Simulation summary

## Pb7Se6Te (C2/m), (001) surface, 9.6 Å film
DFT-PBEsol results
calculated E_g^dir: 0.846 eV

## Ga1 In3 P4 (#121), neutral Ga antisite on the In site (site 1 of 2), 32-atom cell, chemical potentials of the pure elements
DFT-HSE06 results
remark: doubtful: it includes the strain energy of another functional's geometry
defect formation energy: -0.1 eV

## Ag1 In3 P2 Te2 (#115), S incorporated on the P sublattice, site fraction 1/8
DFT-HSE06 results
calculated maximum bandgap in the neighbourhood of the Fermi energy: 0.433 eV
calculated E_LUMO − E_HOMO: 0.000 eV

## Pt4 S4 Se3 Te1 (#6), Sb incorporated on the S sublattice (site 3 of 4), site fraction 1/8
r²SCAN+D3(BJ) results
energy of substitution: 0.4 eV

## Ni4 Si4 V3 (#71), neutral vanadium vacancy (6-fold site), 33-atom cell, chemical potentials of the pure elements
SCAN+rVV10 results
remark: doubtful: it includes the strain energy of another functional's geometry
defect formation energy: 1.2 eV

## Er1 Pd2 Si2 (#139)
PET-OMat-S (machine-learned potential) results
mean atomic volume: 17 A^3/atom
experiment: volume 16.34 Å³/atom (diffraction)

## hexagonal lanthanum(III) bromide (0001) surface (#176), d_slab = 11.1 Å
DFT (LDA) results
E_vac − E_VBM: 6.8 eV

## Ca5 Mn1 Se6 (#12)
PBEsol+DMFT results
maximum long-time d-shell magnetic moment in the paramagnetic phase: 4.852 μB
maximum equal-time d-shell moment: 4.867 μB

## NbRhPt3 (Cmcm)
PET-OMat-S (machine-learned potential) results
frequency of the lowest Γ-point optical mode (negative values denote imaginary frequencies): 69.65 cm-1

## Al4 Si1 (#87)
TM results
calculated E_g: 0.0 eV

## Ba2 Cd1 (1 1 0) surface (#139), d_slab = 8.9 Å
MACE-MPA-0 (machine-learned potential) results
γ_surf: 0.3 J/m^2

## Sc3Cu2Al (P4/mmm), (101) surface, 12.3 Å film
DFT-HSE06 results
remark: doubtful: it includes the strain energy of another functional's geometry
γ_surf: 1.6 J/m^2

## Cr1 Mn1 V2 (#225), neutral interstitial N, 32-atom cell, chemical potentials of the pure elements
DFT-PBEsol results
defect formation energy: -1.0 eV

## cubic magnesium peroxide, As incorporated on the Mg sublattice, site fraction 1/16
DFT-r2SCAN results
remark: doubtful: the cell's symmetry or starting geometry may have kept it from a lower structure
energy of substitution: 7.8 eV

## La2PtPd2 (Immm), (100) surface, 12.4 Å film
DFT-HSE06 results
workfunction: 3.1 eV

## L12 Fe3Pt (Pm-3m), Si substituting for Pt, 1 in 8
PBEsol+DMFT results
maximum long-time d-shell magnetic moment in the paramagnetic phase: 1.905 μB
maximum equal-time d-shell moment: 2.454 μB

## cadmium cyanamide (CdCN2) (#166), Ni incorporated on the Cd sublattice, site fraction 1/8
HSEsol results
calculated maximum bandgap in the neighbourhood of the Fermi energy: 3.221 eV
calculated E_LUMO − E_HOMO: 3.221 eV
total spin moment m_s of the cell: 2 μB
largest atomic spin magnetic moment: 1.696 μB

## As3 Ba4 Hg2 P1 (#8)
DFT-HSE06 results
calculated E_g: 0.7 eV

## Ag1 Sc1 Se2 (#164)
DFT (LDA) results
mean atomic volume: 20 A^3/atom

## Sr2YCu3O6 (P4/mmm)
DFT-PBEsol results
remark: without LO-TO splitting
highest-frequency Γ mode without LO–TO splitting: 659 cm-1

## Ca2 N1 Sb1 Zn1 (#11)
DFT-HSE06 results
calculated E_g: 0.9 eV

## cristobalite-like GeSe2 (I-42d)
DFT-HSE06 results
calculated maximum bandgap in the neighbourhood of the Fermi energy: 2.276 eV
calculated E_LUMO − E_HOMO: 2.276 eV
experiment: GeSe2 (amorphous): optical gap 2.2 eV (optical absorption)

## Hf1 Ru1 Ti1 (#63)
MACE-MPA-0 (machine-learned potential) results
mean atomic volume: 17 A^3/atom

## Hf1 Zr2 (10-10) surface (#191), d_slab = 4.3 Å
DFT-PBEsol results
workfunction: 3.5 eV

## Pt4Cu (C2/m), Cd substituting for Cu, 1 in 6
DFT-r2SCAN results
length of lattice vector a: 8.715 angstrom
cell length b: 3.908 angstrom
unit-cell edge length c: 6.161 angstrom
average nearest-neighbor distance at the 12-coordinate dopant site: 2.801 angstrom
relative variation of the volume per atom: 1.544 %

## Cd4 S5 Zn1 (#82), As incorporated on the S sublattice (next to 4 Cd), site fraction 1/15
DFT-HSE06 results
remark: doubtful: it includes the strain energy of another functional's geometry
energy of substitution: 2.6 eV

## Pd4 Yb3 (#148)
DFT-r2SCAN results
density of states within about 0.4 eV of the Fermi energy: 0.341 states/eV per atom

## Hf2 La2 O5 Se2 (1 0 1) surface (#139), d_slab = 4.0 Å
DFT-HSE06 results
E_vac − E_VBM: 5.5 eV

## Hg2 Mg1 Se1 Te2 (#8)
HISS+SOC results
CBM effective mass: 0.08 m_e

## C2 V3 (#167)
DFT-PBEsol results
density of states within about 0.2 eV of the Fermi energy: 0.666 states/eV per atom
Hill-averaged shear modulus G_H: 137.8 GPa
E_VRH: 354.8 GPa
elastic constant C11: 439.9 GPa
elastic constant C12: 209.3 GPa
elastic constant C13: 185.6 GPa

## Ag8 Sn3 (1 0 0) surface (#12), d_slab = 4.5 Å
HISS results
workfunction: 4.3 eV

## Ca2Sb2O7 (Fd-3m), neutral Ca vacancy, 44-atom cell
DD-r²SCANH results
calculated maximum bandgap in the neighbourhood of the Fermi energy: 3.320 eV
calculated E_LUMO − E_HOMO: 3.320 eV
total spin moment m_s of the cell: 2 μB
largest atomic spin magnetic moment: 0.899 μB
experiment: undoped Ca2Sb2O7 (Imma): band gap 4.02 eV